First-principles data

When antiferrodistortive SrTiO<sub>3</sub> is calculated with DD-RSH-CAM, the calculated smallest direct gap is 4.436 eV. When it is measured, the band gap is 3.26 eV (perovskite, single crystal, 3 K, optical absorption).

We ran DD-r²SCANH on ordered Mg<sub>0.8</sub>Hg<sub>0.2</sub>S<sub>0.4</sub>Se<sub>0.6</sub> in #160 and found that its calculated smallest direct gap is 2.318 eV.

We ran HSE06 hybrid DFT on Sr<sub>3</sub>S<sub>2</sub>Te in #164 and found that its calculated smallest direct gap is 2.921 eV.

When AlInO2 in I4mm (+1% uniaxial strain along [110]) is calculated with DD-r²SCANH, the calculated smallest direct gap is 4.368 eV.